Computed values

Formula; Symmetry; Case; Method; Remark; Result; experimental value
maldonite (BiAu2); -; P = 1.5 GPa; rVV10; -; cell volume per atom 22.2 A^3/atom; BiAu2 (Fd-3m) at ambient pressure: volume = 20.87 Å³/atom (diffraction)
trigonal Sn7Si5; P3m1, No. 156; -; r²SCAN; doubtful: it includes the strain energy of another functional's geometry; heat of formation 0.18 eV/atom; -
TiWO5; Pmn21; +1.6% biaxial strain in the (001) plane; GGA-PBE; -; calculated bandgap 1.48 eV; -
rocksalt hafnium mononitride; -; -; GGA-PBEsol; -; heat of formation -1.95 eV/atom; formation enthalpy = -88.2 kcal/mol (B1, 298 K)
tetragonal lithium indium selenide; P-4m2, No. 115; -; MACE-MPA-0+D3(BJ) (machine-learned potential); -; "single-crystal elastic constant C44 21.74 GPa; Poisson's ratio (Voigt–Reuss–Hill average) 0.330; polycrystalline longitudinal sound velocity 3.538 km s⁻¹; vt (polycrystal) 1.783 km s⁻¹; Debye temperature from elastic constants 202.4 K"; LiInSe2 (Pna21): Debye temperature = 265 K (calorimetric, adiabatic microcalorimetry from 2 K)
cadmium(II) chloride; -; nanosheet, uniaxially strained in-plane by +1%, normal to a shortest lattice vector; GGA-PBEsol; -; "average nearest-neighbor distance 2.621 angstrom; thickness between the outermost atoms 2.854 angstrom; distance from chlorine to the closest atom in its first coordination shell 2.621 angstrom; longest center-to-vertex distance in the Cl coordination polyhedron 2.636 angstrom; in-plane transverse strain -0.334 %"; -
SnGeSe2; Pmc21; -2% uniaxial strain along [100]; GGA-PBE; -; calculated bandgap 0.50 eV; -
S; P3121; -; PBEsol+D3(BJ)+SOC; -; calculated bandgap 2.42 eV; S (Fddd): band gap = 2.5 eV
tetragonal AlRuLa2O6; P4/mmm, No. 123; -; CHGNet 0.3.0 (machine-learned potential); -; lowest zone-center optical phonon frequency (negative if imaginary) -240.5 1/cm; -
Al4TeSeS2; P3m1; +3% uniaxial strain along [11-20]; MACE-MPA-0+D3(BJ) (machine-learned potential); -; "strain energy Es 3.363 meV atom⁻¹; applied uniaxial stress (σ > 0 for tension) 1.405 GPa"; -
tetragonal Li2ClF; P4/mmm, No. 123; [100] axis strained uniaxially by +1.5%; GW (G0W0@PBE); -; calculated minimum direct band gap 9.724 eV; -
monoclinic Al3GaSe6; Cm, No. 8; -; SevenNet-0 (machine-learned potential); without LO-TO splitting; highest Γ-point phonon frequency 369 1/cm; -